DFT results

Hf$_2$Mn$_3$Co (R$\bar{3}$m) by PET-OMat-S (machine-learned potential) → Voigt–Reuss–Hill shear modulus 51.79 GPa, Hill-averaged Young's modulus 140.9 GPa, C11 211.8 GPa, C12 133.2 GPa, C13 139.5 GPa, C33 276.2 GPa
CdHgSSe (P3m1) by GGA-PBEsol → Voigt–Reuss–Hill shear modulus 14.99 GPa, Hill-averaged Young's modulus 41.25 GPa, C11 76.91 GPa, C12 48.15 GPa, C13 39.95 GPa, C33 88.60 GPa
Sn$_3$GeO$_8$ (C222) by rigid-ion Morse (force field) → Voigt–Reuss–Hill shear modulus 73.28 GPa, Hill-averaged Young's modulus 193.9 GPa, Voigt-Reuss-Hill Poisson ratio ν$_{VRH}$ 0.323, isotropic aggregate V$_P$ 6.721 km s⁻¹, transverse wave speed c$_T$ in a polycrystalline solid 3.438 km s⁻¹, elastic-constant Debye temperature T$_D$ 495.0 K
AgCu$_3$In (P$\bar{1}$) by PET-OMat-S (machine-learned potential) → Voigt–Reuss–Hill shear modulus 25.80 GPa, Hill-averaged Young's modulus 70.83 GPa, Voigt-Reuss-Hill Poisson ratio ν$_{VRH}$ 0.373, isotropic aggregate V$_P$ 3.768 km s⁻¹, transverse wave speed c$_T$ in a polycrystalline solid 1.697 km s⁻¹, elastic-constant Debye temperature T$_D$ 229.4 K
zinc zirconate (Pnma) by rigid-ion Morse (force field) → Voigt–Reuss–Hill shear modulus 96.14 GPa, Hill-averaged Young's modulus 226.4 GPa, Voigt-Reuss-Hill Poisson ratio ν$_{VRH}$ 0.177, isotropic aggregate V$_P$ 6.448 km s⁻¹, transverse wave speed c$_T$ in a polycrystalline solid 4.038 km s⁻¹, elastic-constant Debye temperature T$_D$ 586.2 K
In2Al4As3Bi3 (P3m1) by vdW-DF2 → Voigt–Reuss–Hill shear modulus 18.61 GPa, Hill-averaged Young's modulus 47.52 GPa, C11 61.79 GPa, C12 24.26 GPa, C13 19.36 GPa, C33 69.29 GPa
LaY$_2$Fe$_9$ (R$\bar{3}$m) by SevenNet-l3i5 (machine-learned potential) → Voigt–Reuss–Hill shear modulus 28.80 GPa, Hill-averaged Young's modulus 78.75 GPa, C11 140.1 GPa, C12 81.16 GPa, C13 74.17 GPa, C33 150.0 GPa
Rb$_2$FeSe$_2$O$_6$ (R$\bar{3}$m) by GGA-PBEsol → Voigt–Reuss–Hill shear modulus 23.79 GPa, Hill-averaged Young's modulus 62.45 GPa, C11 117.9 GPa, C12 49.34 GPa, C13 26.90 GPa, C33 77.18 GPa
BaMg$_2$LaCo (P4/mmm) by SevenNet-l3i5 (machine-learned potential) → Voigt–Reuss–Hill shear modulus 10.54 GPa, Hill-averaged Young's modulus 28.61 GPa, C11 56.67 GPa, C12 10.49 GPa, C13 22.91 GPa, C33 86.02 GPa
CdZn2Te3 (P3m1) by MACE-MPA-0 (machine-learned potential) → Voigt–Reuss–Hill shear modulus 16.40 GPa, Hill-averaged Young's modulus 43.40 GPa, C11 66.57 GPa, C12 29.23 GPa, C13 24.90 GPa, C33 76.99 GPa
C$_7$H$_8$N$_4$Se (P2$_1$) by MACE-MPA-0+D3(BJ) (machine-learned potential) → Voigt–Reuss–Hill shear modulus 5.37 GPa, Hill-averaged Young's modulus 14.43 GPa, Voigt-Reuss-Hill Poisson ratio ν$_{VRH}$ 0.344
AgNi$_2$Sn$_4$ (R$\bar{3}$m) by PET-OMat-S (machine-learned potential) → Voigt–Reuss–Hill shear modulus 31.77 GPa, Hill-averaged Young's modulus 83.39 GPa, C11 114.7 GPa, C12 55.79 GPa, C13 49.46 GPa, C33 128.1 GPa
Ca$_2$AlSbO$_6$ (Fm$\bar{3}$m) by GGA-PBEsol → Voigt–Reuss–Hill shear modulus 107.3 GPa, Hill-averaged Young's modulus 267.9 GPa, C11 324.8 GPa, C12 103.9 GPa, C44 105.2 GPa
CoPtAgAl$_3$ (I4/mmm) by PET-OMat-S (machine-learned potential) → Voigt–Reuss–Hill shear modulus 35.51 GPa, Hill-averaged Young's modulus 97.33 GPa, C11 199.8 GPa, C12 66.32 GPa, C13 114.3 GPa, C33 138.5 GPa
Cr$_4$Zn$_2$CAs (P$\bar{3}$m1) by PET-OMat-S (machine-learned potential) → Voigt–Reuss–Hill shear modulus 63.87 GPa, Hill-averaged Young's modulus 171.2 GPa, C11 236.6 GPa, C12 135.0 GPa, C13 144.1 GPa, C33 299.1 GPa
ZnTiGa$_2$ (P4/mmm), constrained to the MgTiGa$_2$ lattice by PET-MAD-S 1.6 (machine-learned potential) → Voigt–Reuss–Hill shear modulus 32.83 GPa, Hill-averaged Young's modulus 85.65 GPa, C11 118.6 GPa, C12 46.37 GPa, C13 53.39 GPa, C33 113.8 GPa
dicobalt silicide (Fm$\bar{3}$m) by MACE-MPA-0 (machine-learned potential) → Voigt–Reuss–Hill shear modulus 58.55 GPa, Hill-averaged Young's modulus 159.5 GPa, C11 283.7 GPa, C12 148.2 GPa, C44 53.10 GPa, Voigt-Reuss-Hill Poisson ratio ν$_{VRH}$ 0.362; vs experimental value: Co2Si (Pnma): Young's modulus = 150 GPa
cubic barium tin oxide (Pm$\bar{3}$m), under an applied pressure of 2 GPa by GGA-PBEsol → Voigt–Reuss–Hill shear modulus 100.5 GPa, Hill-averaged Young's modulus 249.2 GPa, C11 301.7 GPa, C12 88.98 GPa, C44 96.71 GPa, Voigt-Reuss-Hill Poisson ratio ν$_{VRH}$ 0.240; vs experimental value: BaSnO3 (Pm-3m) at ambient pressure: shear modulus = 99.9 GPa (polycrystal, 95% dense, ultrasonic pulse-echo), Young's modulus = 244 GPa (powder, ultrasonic pulse-echo), Poisson's ratio = 0.221 (polycrystal, 95% dense, ultrasonic pulse-echo)
Fe4PtPd3 (C2/m) by EAM (force field) → Voigt–Reuss–Hill shear modulus 56.91 GPa, Hill-averaged Young's modulus 154.3 GPa, Voigt-Reuss-Hill Poisson ratio ν$_{VRH}$ 0.355, isotropic aggregate V$_P$ 4.673 km s⁻¹, transverse wave speed c$_T$ in a polycrystalline solid 2.213 km s⁻¹, elastic-constant Debye temperature T$_D$ 313.9 K
Cs$_2$KHfOF$_5$ (I4mm) by GGA-PBEsol → Voigt–Reuss–Hill shear modulus 17.72 GPa, Hill-averaged Young's modulus 45.54 GPa, C11 56.33 GPa, C12 33.01 GPa, C13 18.37 GPa
Ag$_2$Cu$_3$ (I4/mmm) by PET-MAD-S 1.6 (machine-learned potential) → Voigt–Reuss–Hill shear modulus 44.77 GPa, Hill-averaged Young's modulus 118.9 GPa, C11 186.1 GPa, C12 68.78 GPa, C13 101.2 GPa, C33 125.7 GPa
Pd5Mg (P-62m) by EAM (force field) → Voigt–Reuss–Hill shear modulus 33.83 GPa, Hill-averaged Young's modulus 94.53 GPa, C11 188.4 GPa, C12 131.2 GPa, C13 119.2 GPa, C33 276.4 GPa
NaScSe$_2$ (P6$_3$/mmc) by PET-OMAD-S (machine-learned potential) → Voigt–Reuss–Hill shear modulus 22.78 GPa, Hill-averaged Young's modulus 58.60 GPa, C11 88.20 GPa, C12 28.82 GPa, C13 26.12 GPa, C33 74.78 GPa
Cs$_2$TaBr$_6$ (Fm$\bar{3}$m) by SevenNet-l3i5 (machine-learned potential) → Voigt–Reuss–Hill shear modulus 3.34 GPa, Hill-averaged Young's modulus 8.90 GPa, C11 11.97 GPa, C12 7.15 GPa, C44 4.16 GPa, Voigt-Reuss-Hill Poisson ratio ν$_{VRH}$ 0.331
RbLiHfF$_6$ (P312) by PET-MAD-S 1.6 (machine-learned potential) → Voigt–Reuss–Hill shear modulus 13.47 GPa, Hill-averaged Young's modulus 34.95 GPa, C11 52.38 GPa, C12 22.85 GPa, C13 17.31 GPa, C33 42.36 GPa
Co$_5$Pt$_6$ (Immm) by EAM (force field) (remark: doubtful: it relaxed to a cell whose proportions differ from the given one's by over 8%) → Voigt–Reuss–Hill shear modulus 48.84 GPa, Hill-averaged Young's modulus 136.7 GPa, Voigt-Reuss-Hill Poisson ratio ν$_{VRH}$ 0.400, isotropic aggregate V$_P$ 4.173 km s⁻¹, transverse wave speed c$_T$ in a polycrystalline solid 1.707 km s⁻¹, elastic-constant Debye temperature T$_D$ 243.4 K
SnGe$_{11}$ (C222) by PET-OMat-S (machine-learned potential) → Voigt–Reuss–Hill shear modulus 37.48 GPa, Hill-averaged Young's modulus 90.89 GPa, Voigt-Reuss-Hill Poisson ratio ν$_{VRH}$ 0.213, hardness (Vickers, empirical estimate) 5.659 GPa, isotropic aggregate V$_P$ 4.494 km s⁻¹, transverse wave speed c$_T$ in a polycrystalline solid 2.715 km s⁻¹
Ta$_2$RuGe$_2$ (P4/mbm) by PET-OMat-S (machine-learned potential) → Voigt–Reuss–Hill shear modulus 83.97 GPa, Hill-averaged Young's modulus 219.2 GPa, C11 316.8 GPa, C12 133.1 GPa, C13 146.3 GPa, C33 225.7 GPa
BaPtSn (P2$_1$3) by PET-MAD-S 1.6 (machine-learned potential) → Voigt–Reuss–Hill shear modulus 16.83 GPa, Hill-averaged Young's modulus 46.09 GPa, C11 79.61 GPa, C12 48.67 GPa, C44 17.80 GPa, Voigt-Reuss-Hill Poisson ratio ν$_{VRH}$ 0.370
CsKNaAs (P$\bar{3}$m1), constrained to the CsKNaP lattice by SevenNet-l3i5 (machine-learned potential) → Voigt–Reuss–Hill shear modulus 9.85 GPa, Hill-averaged Young's modulus 25.46 GPa, C11 32.60 GPa, C12 15.18 GPa, C13 12.81 GPa, C33 36.87 GPa
CrZrNbN$_3$ (I4mm) by GGA-PBEsol → Voigt–Reuss–Hill shear modulus 125.6 GPa, Hill-averaged Young's modulus 322.9 GPa, C11 443.9 GPa, C12 215.7 GPa, C13 118.3 GPa, C33 470.7 GPa
TaCuAl (Imma) by EAM (force field) (remark: doubtful: it relaxed to a cell whose proportions differ from the given one's by over 8%) → Voigt–Reuss–Hill shear modulus 38.38 GPa, Hill-averaged Young's modulus 104.2 GPa, Voigt-Reuss-Hill Poisson ratio ν$_{VRH}$ 0.358, isotropic aggregate V$_P$ 4.188 km s⁻¹, transverse wave speed c$_T$ in a polycrystalline solid 1.972 km s⁻¹, elastic-constant Debye temperature T$_D$ 266.6 K